Calculated properties

When AlB<sub>2</sub>N<sub>3</sub> (I-4m2) is calculated with DFT-r2SCAN, the calculated direct gap E<sub>g</sub>,dir is 4.173 eV. We ran DFT-HSE06 on GaN<sub>4</sub>ScY<sub>2</sub> (R3m) and found that its calculated direct gap E<sub>g</sub>,dir is 2.440 eV. When Mg2LiGaS4 (I-42m) is calculated with PBE0, the calculated direct gap E<sub>g</sub>,dir is 5.068 eV. We ran DFT-HSE06 on Na2CuAg3Cl6 (C2) (-3.6% biaxial strain in the (100) plane, other dimensions held) and found that its calculated direct gap E<sub>g</sub>,dir is 2.700 eV. When Br<sub>2</sub>ClLu (P1) (fixed InBr<sub>2</sub>Cl cell) is calculated with DFT-HSE06, the calculated direct gap E<sub>g</sub>,dir is 5.404 eV. When F<sub>3</sub>O<sub>4</sub>PPb<sub>3</sub> (P1) is calculated with DSH, the calculated direct gap E<sub>g</sub>,dir is 6.875 eV. We ran optPBE-vdW on Br<sub>4</sub>K<sub>2</sub>NaRb (P2/m) ((001) in-plane biaxial strain of +1.5%) and found that its calculated direct gap E<sub>g</sub>,dir is 4.028 eV. When NOP (I2<sub>1</sub>2<sub>1</sub>2<sub>1</sub>) ((010) in-plane biaxial strain of -1%) is calculated with DFT-HSE06, the calculated direct gap E<sub>g</sub>,dir is 7.243 eV. We ran DFT-r2SCAN on Rb2K3AgO2Te (Pmm2) and found that its calculated direct gap E<sub>g</sub>,dir is 1.755 eV. We ran SG4 on rock-salt YN (Fm-3m) (remark: doubtful: the gap is so narrow that the bands may be crossed or inverted) and found that its calculated direct gap E<sub>g</sub>,dir is 0.430 eV. Measurements on it find a smallest direct gap of 1.45 eV (powder, optical absorption edge). When Al<sub>2</sub>NP (Pmc2<sub>1</sub>) (uniaxially strained by -3% along [010]) is calculated with mTASK, the calculated direct gap E<sub>g</sub>,dir is 2.188 eV. We ran RS-DDH on Cd<sub>5</sub>OTe<sub>4</sub> (I-4m2) and found that its calculated direct gap E<sub>g</sub>,dir is 1.142 eV. When Ca<sub>4</sub>Nb<sub>2</sub>O<sub>9</sub> (P6<sub>3</sub>/m) is calculated with DSH, the calculated direct gap E<sub>g</sub>,dir is 7.346 eV. We ran DFT-HSE06 on CaMgO2 (P4/nmm) and found that its calculated direct gap E<sub>g</sub>,dir is 4.599 eV. We ran GW (G0W0@r2SCAN) on BiKSe<sub>2</sub> (R3m) (pressurized to 3 GPa) and found that its calculated direct gap E<sub>g</sub>,dir is 2.244 eV. In experiments on BiKSe2 (alloy, Fm-3m) at ambient pressure, the band gap is 0.84 eV (diffuse reflectance). When Ag2HgSiSe3Te (Cm) (+1.5% biaxial strain in the (001) plane, other dimensions held) is calculated with DFT-r2SCAN, the calculated direct gap E<sub>g</sub>,dir is 0.259 eV.